| formula | space group | system | measured | functional | result |
|---|---|---|---|---|---|
| tetragonal ordered Ta₀.₅Nb₀.₅Se₄ | P422 | -1.5% biaxial strain in the (001) plane | - | PBE | lattice constant a 5.898 Å; lattice constant c 6.494 Å; density 6.658 g/cm³; mean distance to the nearest neighbour 2.574 Å; shortest distance from Ta to its first shell of neighbours 2.682 Å; longest distance from Ta to its first shell of neighbours 2.682 Å |
| tetragonal CaIn₂Si₂ | P4mm | +1% biaxial strain in the (001) plane | - | r2SCAN | lattice constant a 4.431 Å; lattice constant c 7.196 Å; density 3.831 g/cm³; mean distance to the nearest neighbour 2.792 Å; shortest distance from Si to its first shell of neighbours 2.701 Å; longest distance from Si to its first shell of neighbours 3.241 Å |
| tetragonal LiGdS₂O₈ | P4̄n2 | - | - | PBE+U | lattice constant a 7.634 Å; lattice constant c 6.092 Å |
| hexagonal Zn₂AsI | P6̄m2 | - | - | PBEsol | lattice constant a 3.882 Å; lattice constant c 6.659 Å; density 6.353 g/cm³; mean distance to the nearest neighbour 2.690 Å; shortest distance from I to its first shell of neighbours 3.033 Å; longest distance from I to its first shell of neighbours 3.033 Å |
| monoclinic PtPdNi₂Si₄ | Pm | +1% biaxial strain in the (100) plane | - | PBE | lattice constant a 5.366 Å; lattice constant b 3.483 Å; lattice constant c 5.935 Å; density 7.953 g/cm³; mean distance to the nearest neighbour 2.351 Å; shortest distance from Pt to its first shell of neighbours 2.411 Å |
| PdNiSi2 | Pmm2 | -2.25% uniaxial strain along [001] | - | PBEsol | lattice constant a 3.201 Å; lattice constant b 3.311 Å; lattice constant c 14.28 Å; density 7.283 g/cm³; mean distance to the nearest neighbour 2.304 Å; shortest distance from Pd to its first shell of neighbours 2.355 Å |
| rhombohedral MgScGaO₄ | R3m | +1.6% biaxial strain in the (0001) plane | - | PBEsol | lattice constant a 3.352 Å; lattice constant c 24.66 Å; density 4.214 g/cm³; mean distance to the nearest neighbour 1.977 Å; shortest distance from Ga to its first shell of neighbours 1.910 Å; longest distance from Ga to its first shell of neighbours 1.955 Å |
| NaLiI6O16 | P-4 | - | - | PBE | lattice constant a 8.091 Å; lattice constant c 6.029 Å; density 4.406 g/cm³; mean distance to the nearest neighbour 1.893 Å |
| tetragonal BaMnSb₂ | I4/mmm | -0.75% uniaxial strain along [110] | unstrained BaMnSb2 (I4/mmm): a = 4.53, c = 24.34 Å (diffraction) | PBE | lattice constant a 4.452 Å; lattice constant c 24.70 Å; density 5.912 g/cm³; mean distance to the nearest neighbour 3.048 Å; shortest distance from Mn to its first shell of neighbours 2.734 Å; longest distance from Mn to its first shell of neighbours 2.734 Å |
| Tb3Fe4Pb4 | Immm | - | - | PBE | lattice constant a 4.730 Å; lattice constant b 7.078 Å; lattice constant c 14.62 Å |
| FeZnTe2 | P-4m2 | - | - | rev-vdW-DF2 | lattice constant a 4.041 Å; lattice constant c 6.089 Å; density 6.287 g/cm³; mean distance to the nearest neighbour 2.660 Å; shortest distance from Te to its first shell of neighbours 2.660 Å; longest distance from Te to its first shell of neighbours 2.660 Å |
| cubic Cs₂TlBiBr₆ | Fm3̄m | - | - | PBE | lattice constant a 12.09 Å; density 4.350 g/cm³; mean distance to the nearest neighbour 3.186 Å |